Calculated properties

With GGA-PBEsol, we obtain for CuAl5 (C2/m) a N(E) within ~0.2 eV of E$_{F}$ of 0.375 states/eV per atom, an isotropic shear modulus μ (Hill approximation) of 39.19 GPa, a VRH Young's modulus of 103.3 GPa, a ν$_{VRH}$ of 0.318, an aggregate compressional wave velocity V$_{P}$ of 6.386 km/s and a polycrystalline shear wave velocity of 3.300 km/s. With r2SCAN meta-GGA, we obtain for CdZn$_{3}$Se$_{2}$Te$_{2}$ (P3m1, no. 156) an enthalpy of formation of -0.63 eV per atom. Calculations on GePb9 (R3m) with r2SCAN meta-GGA yield a V/N of 40.0 Å3/atom. With AM05, we obtain for Li$_{3}$Lu$_{2}$ScTe$_{6}$ (P$\bar{3}$1m, no. 162) a V/N of 26.3 Å3/atom. With PET-OMat-S (machine-learned potential), we obtain for AgPd$_{3}$AuSn (P1, no. 1) an isotropic shear modulus μ (Hill approximation) of 30.38 GPa, a VRH Young's modulus of 84.54 GPa, an ω$_{max}$(Γ) of the simulation cell of 171.0 1/cm, a ΔH$_{mix}$ relative to Ag$_{4}$AuSn (C2) and Pd$_{4}$AuSn (C2) of -28.53 meV/atom, a ν$_{VRH}$ of 0.391 and an aggregate compressional wave velocity V$_{P}$ of 3.753 km/s. With DD-r2SCANH+SOC, we obtain for MgZn4SeTe4 (Imm2) a calculated minimum direct band gap of 2.462 eV. With r2SCAN meta-GGA, we obtain for MgScCo3Ni (R3m) a density of 6.325 g cm⁻³, a mean distance to the closest neighbouring atom of 2.522 Å, a unit cell dimension a of 4.746 Å, a length of lattice vector c of 12.30 Å, an average distance between Ni and its 6 nearest neighbours of 2.466 Å and an average distance between Co and its 6 nearest neighbours of 2.404 Å. Calculations on AlBNP (Pmc2$_{1}$, no. 26) ((001) in-plane biaxial strain of +3%) with HSE06 hybrid DFT yield a calculated energy gap of 1.14 eV. In the lab, HfS2 (P-3m1) at ambient pressure shows a highest zone-centre phonon of 338 cm⁻¹ (Raman at room temperature). Calculations on 1T-HfS2 (P-3m1) (at 8 GPa) with DFT-LDA (remark: without LO-TO splitting) yield an ω$_{max}$(Γ) of 374 1/cm. Calculations on Cr8Al3B (P422) (on the lattice of W8Al3B) with MACE-MPA-0 (machine-learned potential) yield a lowest zone-centre optic mode frequency (negative when imaginary) of 86.87 1/cm. Calculations on CaClI (C2/m, no. 12) (at 1 GPa) with PBEsol+D3 yield a lowest zone-centre optic mode frequency (negative when imaginary) of 39.92 1/cm. With LDA+U, we obtain for ZnO (P6$_{3}$mc, no. 186) a V/N of 10.2 Å3/atom. With DFT-LDA, we obtain for YCrF$_{6}$ (Fm$\bar{3}$m, no. 225) (constrained to the YTiF$_{6}$ lattice) a net magnetic moment μ of 0.38 μB/atom. Calculations on PbGeO$_{4}$ (P2$_{1}$/c, no. 14) with HSE06 hybrid DFT yield an electron effective mass m* of 0.14 m₀. Experiment gives SiC (phase not stated) at ambient pressure a static permittivity of 9.7 (298 K). Calculations on 8H-SiC (at 4 GPa) with r2SCAN+D4 yield a static dielectric constant κ of 9.8. With r2SCAN meta-GGA, we obtain for MoV2TaC4 (R3m) a V/N of 9.9 Å3/atom.